Simulation summary

In2(BF4)F (Pnnm) was studied in HSE06, where its calculated lowest direct bandgap equals 4.07 eV. Within HSE06, RbVMoO6 (P1) is found to have a static relative permittivity of 23. CdTe (P6422) was studied in r2SCAN, of the electrons alone, at long wavelengths, where its Δn equals 0.346 and its refractive index equals 3.150. As measured, CdTe (zincblende, F-43m) has a refractive index of 2.7 (298 K). Within r2SCAN+rVV10, YZn10Al2 (Immm) is found to have a calculated electronic band gap of 0.0 eV. ScMoC2 (Pmmn) was studied in r2SCAN, where its formation enthalpy equals -0.5 eV per atom. Within r2SCAN, CuTlGe2P4 (I-4) is found to have a mean atomic volume of 21 Å³/atom. Li3NiH3 (P4/mmm) was studied in r2SCAN (remark: the magnetic order is undecided), where its total magnetic moment per atom equals 0.0 μB/atom. Mg3SiN (Pm-3m) was studied in r2SCAN+rVV10, where its maximum local moment m_max equals 0.29 μ_B, its μ_0M_s equals 0.09 T, its modulus of the electron spin polarization P(EF) equals 26 % and its lowest energy among non-FM spin configurations, referenced to FM equals 5 meV per magnetic atom. Within r2SCAN, ThIr2Si2 (P4/nmm) is found to have a volumetric mass density of 12.89 g/cc, an energy relative to the most stable decomposition products of -95 meV atom⁻¹, a cohesive energy per atom of 7.07 eV per atom and a D(EF) of 0.53 per eV per atom. phosphorus oxynitride (Ima2) was studied in HSE06, of the electrons alone, at long wavelengths, where its Δn equals 0.214 and its refractive index equals 1.684. Within r2SCAN, RuCuBe2 (Fm-3m) is found to have a transport spin polarisation Pt (negative for minority spin) of 0.0 %, a min. plasma freq. over all directions of 5.94 eV, a plasma frequency maximized over polarization directions of 5.94 eV, a mean ρλ of 11.0 10⁻¹⁶ Ω m², a resistivity × electron MFP, best axis of 11.0 10⁻¹⁶ Ω m² and a (ρλ)_max (worst axis) of 11.0 10⁻¹⁶ Ω m². Within PET-MAD, harmonic (on a structure that the potential relaxed and DFT didn't), CaCO3 (P21) is found to have a MLIP-predicted lowest ω_opt(Γ) (< 0 if imaginary) of 61 cm^-1, a MLIP highest zone-center phonon frequency without the non-analytical correction of 1471 cm^-1, a lowest phonon frequency at cell-doubling wavevectors from a machine-learning potential (negative if imaginary) of -56 cm^-1, an imaginary soft-mode frequency from an ML potential (most negative value, 0 if none) of -56 cm^-1 and a phonon ω_max (MLIP) of 1520 cm^-1. Experiment gives CaCO3 (Pnma) a highest zone-centre phonon of 1575 cm⁻¹ (298 K, Raman spectroscopy).